SbB2As3 (P-6m2, hexagonal), ε_biax = -2% in the (0001) plane / PBE+D3(BJ) / volume 19.8 Å³ per atom
B1 zirconium carbide, at 10 GPa / DFT (PBE) / density of states within about 0.2 eV of the Fermi level 0.149 states/eV per atom
KInSe2 (I-42d, tetragonal) / PET-OMat-S (machine-learned potential) / formation energy -0.89 eV per atom
double perovskite Ba2CaIrO6, +2.4% uniaxial deformation along [001] / PET-OMat-S (machine-learned potential) (remark: not the ground state) / energy relative to the unstrained cell 4.671 meV/atom / uniaxial stress, positive in tension 3.957 GPa
Al2CS (R3m, rhombohedral), -1% uniaxial deformation along [11-20] / DFT (PBE) / energy relative to the unstrained cell 0.974 meV/atom / uniaxial stress, positive in tension -1.994 GPa
TiWCN (R3m) / DFT (PBEsol) / density of states within about 0.2 eV of the Fermi level 0.338 states/eV per atom / mean Fermi velocity 6.220 10⁵ m/s
PbTiO4 (Cmmm, orthorhombic) / DFT (PBEsol) / formation energy -1.96 eV per atom
ZnHgBr4, sheet, +1.2% biaxial strain in its plane / DFT (PBE) / calculated band gap 2.15 eV
ZrTi2VC4 (Pmmm, orthorhombic), under biaxial strain of -3.6% in the (001) plane, other dimensions fixed / vdW-DF-cx / density of states within about 0.2 eV of the Fermi level 0.286 states/eV per atom / energy relative to the unstrained cell 59.02 meV/atom / mean in-plane stress, positive in tension -27.55 GPa
cadmium bromide (CdBr2), 2D slab / r2SCAN+rVV10 / ionization potential 7.56 eV
hafnium silicate (HfSiO4) (Cmmm, orthorhombic), ε_biax = -1.2% in the (100) plane / DFT (r2SCAN) / calculated smallest direct gap 2.394 eV
Al5GaN6 (P4/mmm, tetragonal) / DFT-LDA / lowest optical phonon at the zone centre (negative if imaginary) 160.4 cm⁻¹
ordered Mg0.6Zn0.4Se (I4/mmm, tetragonal), at 20 GPa / r2SCAN+rVV10 / mean electron effective mass 0.29 electron masses
rock-salt HfC (Fm-3m) / DFT (PBEsol) / density of states within about 0.2 eV of the Fermi level 0.144 states/eV per atom / shear modulus (Hill average) 192.3 GPa / Young's modulus (Hill average) 460.8 GPa / elastic constant C11 554.0 GPa / elastic constant C12 105.1 GPa / elastic constant C44 173.4 GPa [experiment: shear modulus 186 GPa (average shear modulus), Young's modulus 428 GPa (nanoindentation), C11 500 GPa, C12 114 GPa (B1 NaCl, 298 K), C44 180 GPa (B1 NaCl, 298 K)]
SmRuSi (P4/nmm, tetragonal), ε_biax = +1.6% in the (001) plane / DFT (PBEsol) / net magnetic moment 2.02 μB per atom [experiment: unstrained SmRuSi (P4/nmm): saturation moment per atom 0.05 μB (magnetization)]
epsilon-FeSi-type nickel monosilicide / DFT-LDA (remark: doubtful: it includes the strain energy of another functional's geometry) / formation energy -0.53 eV per atom [experiment: NiSi (Pnma): formation enthalpy -89.9 kJ/mol (298 K)]
VWNbO6 (Cm, monoclinic) / PET-OMat-S (machine-learned potential) (remark: doubtful: it relaxed to a cell whose proportions differ from the given one's by over 8%) / volume 12.7 Å³ per atom
rock-salt SiC (Fm-3m) / DFT-LDA / density of states within about 0.2 eV of the Fermi level 0.154 states/eV per atom / mean Fermi velocity 5.001 10⁵ m/s
InGaAlP3 (P3m1, trigonal) / SevenNet-l3i5 (machine-learned potential) / elastic constant C44 30.88 GPa
PdAuSn8 (C222, orthorhombic), ε_biax = -0.75% in the (001) plane / rSCAN / density of states within about 0.2 eV of the Fermi level 0.364 states/eV per atom
GaAlO3 (R-3c, rhombohedral), same cell size and shape as InAlO3 / DFT (PBE) / mean electron effective mass 0.24 electron masses
LiInF4 (R-3m) / DFT (PBE) (remark: doubtful) / hole mass (harmonic mean over directions) 4.342 m_e
Ga3N3H2, 2D slab / HSE06@PBE (remark: doubtful) / electron affinity 0.97 eV
BaCo2AsPO8 (R3, rhombohedral), ε_biax = -1% in the (0001) plane / DFT (PBE) / volume 13.0 Å³ per atom
In5Ga2PAs6 (R3m, rhombohedral), ε_biax = -0.75% in the (0001) plane / SevenNet-0 (machine-learned potential) / volume 27.2 Å³ per atom
Sr2PbNbO6 (P4/mmm, tetragonal) / rSCAN / density of states within about 0.2 eV of the Fermi level 0.087 states/eV per atom
CuZnS2 (P-4m2, tetragonal) / DFT (PBEsol) / bulk modulus 86 GPa
In3As2Sb (Imm2) / PBE+D3(BJ) / volume 30.9 Å³ per atom
SnWO5 (Pmc21, orthorhombic) / DFT (PBEsol) / volume 16.4 Å³ per atom
WSiC2 (P3m1) / DFT (PBE) / formation energy 0.20 eV per atom
tetragonal tin monophosphide, ε_biax = -3% in the (001) plane / DFT (PBE) / lattice constant a 3.752 Å / lattice constant c 6.227 Å / density 5.672 g/cm³ / mean distance to the nearest neighbour 2.627 Å / shortest distance from P to its first shell of neighbours 2.627 Å / longest distance from P to its first shell of neighbours 2.697 Å [experiment: SnP (GeP type, tetragonal, I4mm): a = 3.831, c = 5.963 Å (high-pressure phase quenched to ambient, powder X-ray diffraction), density 5.68 g/cm³ (high-pressure phase quenched to ambient, powder X-ray diffraction)]
Na4SrS2F2 (P4/mmm, tetragonal) / PBE+D3(BJ) / formation energy -1.84 eV per atom